With DFT (r2SCAN), we obtain for bromine at the oxygen position (site 1 of 2) in hexagonal barium titanate (P6_3/mmc, #194) (1 out of 18) a lattice constant a of 5.800 Å, a lattice constant c of 14.33 Å, a mean distance from the doped site to its 2 nearest neighbours of 2.777 Å and a change in volume per atom of 5.438 %.

With DFT (r2SCAN), we obtain for titanium at the scandium position in Ga1 Ni1 Pd1 Sc1 (F-43m, #216) (1 out of 8) a lattice constant a of 6.163 Å, a mean distance from the doped site to its 8 nearest neighbours of 2.576 Å and a change in volume per atom of -0.808 %.

With DFT (r2SCAN), we obtain for titanium at the yttrium position in O4 W1 Y1 (C2/c, #15) (1 out of 4) a lattice constant a of 6.794 Å, a lattice constant b of 10.92 Å, a lattice constant c of 4.993 Å, a mean distance from the doped site to its 8 nearest neighbours of 2.286 Å and a change in volume per atom of -2.498 %.

Calculations on Sn substituting for Ga (site 1 of 2) in MnGa2S4 (I-4) (1 in 10) with DFT (r2SCAN) yield a lattice constant a of 5.512 Å, a lattice constant c of 10.31 Å, a mean distance from the doped site to its 4 nearest neighbours of 2.564 Å and a change in volume per atom of 2.375 %.

With DFT (r2SCAN), we obtain for Pt substituting for V in V (Im-3m) (6.25% Pt) a lattice constant a of 2.984 Å, a mean distance from the doped site to its 8 nearest neighbours of 2.624 Å and a change in volume per atom of 0.041 %.

With DFT (r2SCAN), we obtain for Sn substituting for Al in BeAl2SiN4 (I-42m) (1 in 16) a lattice constant a of 4.244 Å, a lattice constant c of 8.463 Å, a mean distance from the doped site to its 4 nearest neighbours of 2.020 Å and a change in volume per atom of 1.314 %.

Calculations on Ba1 Gd2 O5 Pd1 (P4/mbm, #127) with DFT-PBEsol yield a lattice constant a of 6.554 Å, a lattice constant c of 5.833 Å, a density of 8.460 g/cm³, a mean distance to the nearest neighbour of 2.190 Å and a shortest distance between two atoms of 1.982 Å. Experiment gives it a = 6.608, c = 5.873 Å (diffraction).

With DFT (r2SCAN), we obtain for phosphorus at the selenium position (site 1 of 2) in Ag2 Ga2 Se3 Te1 (C2, #5) (1 out of 12) a lattice constant a of 12.77 Å, a lattice constant b of 6.000 Å, a lattice constant c of 6.128 Å, a mean distance from the doped site to its 4 nearest neighbours of 2.368 Å and a change in volume per atom of -1.061 %.

Calculations on iron chlorine boracite (R3c, #161) with DFT (r2SCAN) yield a lattice constant a of 8.624 Å and a lattice constant c of 21.00 Å. Experiment gives Fe3B7O13Cl (R3c) a = 8.623, c = 21.05 Å (diffraction).

With DFT-PBEsol, we obtain for CaCu5-type YbNi5 a lattice constant a of 4.804 Å and a lattice constant c of 3.883 Å. In the lab, it shows a = 4.847, c = 3.962 Å (diffraction).

Calculations on thallium tetracyanoborate (C2/c, #15) with DFT (r2SCAN) yield a lattice constant a of 9.943 Å, a lattice constant b of 14.38 Å and a lattice constant c of 7.031 Å.

Calculations on MgCo2Sn (P4/mmm) with DFT (r2SCAN) yield a lattice constant a of 4.194 Å and a lattice constant c of 3.146 Å.

With DFT (r2SCAN), we obtain for substitutional niobium in diamond-cubic germanium (1 out of 32) a lattice constant a of 5.698 Å, a mean distance from the doped site to its 4 nearest neighbours of 2.538 Å and a change in volume per atom of 1.236 %.

With DFT (r2SCAN), we obtain for Ag substituting for Sn in ilmenite CdSnO3 (R-3) (12.5% Ag) a lattice constant a of 5.475 Å, a lattice constant c of 15.01 Å, a mean distance from the doped site to its 6 nearest neighbours of 2.109 Å and a change in volume per atom of -0.119 %.

With DFT (r2SCAN), we obtain for Mo5 Nb2 Ti1 (I4/mmm, #139) a lattice constant a of 6.369 Å and a lattice constant c of 6.364 Å.

With r²SCAN+rVV10, we obtain for iron at the molybdenum position in Mo1 Se2 Te4 W2 (P-6m2, #187) (1 out of 4) a lattice constant a of 3.471 Å, a lattice constant c of 21.38 Å, a mean distance from the doped site to its 6 nearest neighbours of 2.543 Å and a change in volume per atom of 0.432 %.